Computed values

Hf₂PtSSe₅ (P3m1) (at 4 GPa) was studied in hybrid DFT (HSE06) (remark: doubtful), where its theoretical smallest direct gap equals 1.488 eV.

MgSc₂Pd₃ (P4/mmm) (+3.6% uniaxial strain along [110], other dimensions held) was studied in hybrid DFT (HSE06), where its energy relative to the unstrained cell equals 12.04 meV/atom and its uniaxial stress, positive in tension equals 5.650 GPa.

Within AM05, pyrite-type GeN₂ (at 15 GPa) is found to have a mean electronic relative permittivity of 6.735, a long-wavelength refractive index (mean over directions) of 2.595 and a birefringence (extraordinary less ordinary index) of 0.000.

ordered GaP₀.₈Sb₀.₂ (I-4m2) was studied in MACE-MPA-0 (machine-learned potential), where its lowest optical phonon at the zone centre (negative if imaginary) equals 56.13 cm⁻¹.

Within hybrid DFT (HSE06), Ca₅MgSSe₅ (Cm) is found to have a theoretical band gap of 3.16 eV.

Ba2SrHf3O9 (P-3m1) was studied in DSH, where its theoretical band gap equals 6.37 eV.

Within MS-PBEl, Mg₆ZnSi (Pm-3) is found to have a formation energy of 0.05 eV per atom.

Within TASK, PbTi₂SnO₆ (Amm2) (+3.6% biaxial strain in the (001) plane) is found to have a theoretical band gap of 1.72 eV.

Sc2Co3Ga (R-3m) was studied in hybrid DFT (HSE06), where its theoretical band gap equals 0.00 eV.

MoNbAl₂ (P4/mmm) was studied in DFT (r2SCAN), where its volume equals 15.9 Å³ per atom.

ZnNi₂Sb (Fm-3m) was studied in DFT (LDA), where its volume equals 13.1 Å³ per atom.

ordered Sn₀.₄Ge₀.₆S₀.₄Te₀.₆ (Cm) (+1% uniaxial strain along [100]) was studied in PET-MAD-S 1.6 (machine-learned potential) (remark: without LO-TO splitting), where its highest zone-center phonon frequency equals 259 cm⁻¹.

Y3Co2Ga (P4/mmm) was studied in SevenNet-l3i5 (machine-learned potential), where its volume equals 20.2 Å³ per atom.

Within DFT (PBEsol), Ni2CoIn3 (Cmmm) is found to have a density of states within about 0.2 eV of the Fermi level of 0.615 states/eV per atom, a shear modulus (Hill average) of 60.13 GPa, a Young's modulus (Hill average) of 155.1 GPa, a Drude plasma energy (mean over directions) of 4.466 eV, a resistivity times mean free path, ρλ (mean over directions) of 12.73 10⁻¹⁶ Ω m² and a Poisson's ratio (Hill average) of 0.290.

B₄N₂AsP (Pm) was studied in GFN1-xTB (tight binding) (remark: without LO-TO splitting), where its highest zone-center phonon frequency equals 968 cm⁻¹.

ordered MgS₀.₄Se₀.₂Te₀.₄ (R3m) was studied in PET-OMat-S (machine-learned potential), where its lowest optical phonon at the zone centre (negative if imaginary) equals 27.33 cm⁻¹.

Cu2WBr6 (R-3) was studied in rVV10, where its elastic constant C33 equals 34.47 GPa, its elastic constant C44 equals 5.53 GPa and its Poisson's ratio (Hill average) equals 0.332.

VPd₂Pt (P4/mmm) was studied in SCAN, where its density of states within about 0.4 eV of the Fermi level equals 0.874 states/eV per atom, its spin polarisation near the Fermi level equals 55.33 % and its largest spin moment on one atom equals 1.612 μB.

L21 NbFe₂Al (-2% biaxial strain in the (110) plane) was studied in DFT (r2SCAN), where its volume equals 12.3 Å³ per atom.

Within AM05, SrScRu₂Ge₂ (P4mm) is found to have a density of states within about 0.2 eV of the Fermi level of 0.596 states/eV per atom.

Within hybrid DFT (HSE06), MgAgSeSO₆ (Cm) is found to have a volume of 14.5 Å³ per atom.

In2AsAlSb4 (Pm) was studied in DFT (r2SCAN), where its density equals 5.132 g/cm³, its mean distance to the nearest neighbour equals 2.704 Å, its lattice constant a equals 7.559 Å, its lattice constant b equals 4.553 Å, its lattice constant c equals 8.259 Å and its β of the conventional cell equals 111.3 °.

Ba₂CuO₃ (Immm) (+1% uniaxial strain along [001], other dimensions held) was studied in PET-MAD-S 1.6 (machine-learned potential) (remark: without LO-TO splitting), where its highest zone-center phonon frequency equals 438 cm⁻¹.

Fe2Co3 (I4/mmm) was studied in DFT (r2SCAN), where its volume equals 11.3 Å³ per atom.

Within vdW-DF2, AgIr₂Sn₂ (P-3m1) is found to have a formation energy of 0.12 eV per atom.

Within DFT (r2SCAN), LaO₂ (Fm-3m) is found to have a density of 6.019 g/cm³, a mean distance to the nearest neighbour of 2.483 Å, a lattice constant a of 5.735 Å and a shortest distance from La to another atom of 2.483 Å.

Within HSE06+D3, Sb2S2Se (R-3m) (at 1 GPa) is found to have a theoretical smallest direct gap of 0.863 eV. In experiments on Sb2S2Se (alloy, Pnma), the band gap is 1.42 eV (film, optical transmission).

V3AgCu (I4mm) was studied in DFT (r2SCAN), where its volume equals 13.7 Å³ per atom.

Within HSE12, TiAl (Fd-3m) (remark: doubtful) is found to have a lowest optical phonon at the zone centre (negative if imaginary) of 178.2 cm⁻¹.

Within LAK, CoSi (C2/m) (remark: doubtful: it includes the strain energy of another functional's geometry) is found to have an energy relative to the P213 structure of 94.46 meV/atom.

Au2In2BiSb (P-4m2) (+2% biaxial strain in the (001) plane) was studied in PET-OMat-S (machine-learned potential), where its volume equals 26.9 Å³ per atom.

Within SevenNet-l3i5 (machine-learned potential), ordered RbMg₀.₅Cd₀.₅F₃ (Fm-3m) is found to have a shear modulus (Hill average) of 30.97 GPa, a Young's modulus (Hill average) of 79.53 GPa, an elastic constant C11 of 110.5 GPa, an elastic constant C12 of 36.75 GPa, an elastic constant C44 of 27.55 GPa and a Poisson's ratio (Hill average) of 0.284.